## chalcopyrite CuInTe2, +1% (001) biaxial strain
DFT-PBEsol results
volume per atom: 29.8 Å^3/atom
experimental value: unstrained CuInTe2 (I-42d): volume = 29.33 Å³/atom (diffraction)

## Pt6CoSi7 in P4/mmm
AM05 results
remark: doubtful: it includes the strain energy of another functional's geometry
ΔEf: -0.35 eV per atom

## BaCdPt in P4/nmm, -1.2% (001) biaxial strain
PET-OMAD-S (machine-learned potential) results
volume per atom: 26.0 Å^3/atom

## CTe2 in Cmce
HSE06+D3 results
calculated density: 3.963 g cm⁻³
mean nearest-neighbor separation: 1.898 Å
cell parameter a: 7.334 Å
b lattice parameter: 6.457 Å
cell parameter along the c axis: 9.457 Å
average distance from the Te site to the atoms in its nearest-neighbour shell: 1.898 Å

## Ca3CuN2O in P4/mmm, +3% [001] uniaxial strain, lateral dimensions fixed
HSE12s results
DOS near EF (about ±0.2 eV): 0.443 states/eV per atom
elastic strain energy: 8.988 meV/atom
uniaxial stress σ (positive in tension): 6.087 GPa

## orthorhombic CaZrO3 in Pnma, +2.4% (010) biaxial strain
DFT-PBEsol results
elastic strain energy: 15.06 meV/atom
average in-plane stress (tensile positive): 7.749 GPa

## Ta4B3P in R-3m
optPBE-vdW results
ΔEf: -0.63 eV per atom

## Li3MgW2Pd18 in I4mm
N12 results
DOS near EF (about ±0.4 eV): 0.803 states/eV per atom

## CdGa2SiO6 in R3
DFT-r2SCAN results
volume per atom: 9.9 Å^3/atom

## TiNb2Sn in P42/mmc
PET-OMat-S (machine-learned potential) results
remark: doubtful: the cell is unstable against strain in DFT
G_Hill: 25.14 GPa
E_Hill: 71.05 GPa
single-crystal elastic constant C11: 190.8 GPa
single-crystal elastic constant C12: 134.8 GPa
single-crystal elastic constant C13: 95.64 GPa
single-crystal elastic constant C33: 194.6 GPa

## La4AlGa3O12 in P-1
PET-OMat-S (machine-learned potential) results
G_Hill: 82.60 GPa
E_Hill: 211.1 GPa
isotropic Poisson ratio (VRH): 0.278
polycrystalline longitudinal elastic wave velocity vl: 6.272 km s⁻¹
aggregate shear-wave velocity VS: 3.481 km s⁻¹
Debye temperature ΘD from the average sound velocity: 504.5 K

## Sc3SnP2 in P6_3/mmc
DFT-r2SCAN results
volume per atom: 20.8 Å^3/atom